{"formula": "O'3-NiNaO2", "xc": "BEEF-vdW", "elastic stiffness coefficient c33 [GPa]": 185, "elastic stiffness coefficient c44 [GPa]": 62.0, "elastic stiffness coefficient c66 [GPa]": 74.5}
{"formula": "NaMnF3", "sg": "Pnma", "xc": "rev-vdW-DF2", "elastic stiffness coefficient c33 [GPa]": 91.1, "elastic stiffness coefficient c44 [GPa]": 20.8, "elastic stiffness coefficient c66 [GPa]": 26.1}
{"formula": "ZrB12", "sg": "Fm-3m", "measured": "C44 265 GPa (low-temperature measurement)", "xc": "revTPSS", "elastic stiffness coefficient c33 [GPa]": 447, "elastic stiffness coefficient c44 [GPa]": 263, "elastic stiffness coefficient c66 [GPa]": 263}
{"formula": "dolomite CaMgC2O6", "sg": "R-3", "measured": "C33 113 GPa (dolomite, 298 K), C44 40.5 GPa (Brillouin scattering)", "xc": "r2SCAN+rVV10", "elastic stiffness coefficient c33 [GPa]": 119, "elastic stiffness coefficient c44 [GPa]": 44.2, "elastic stiffness coefficient c66 [GPa]": 72.4}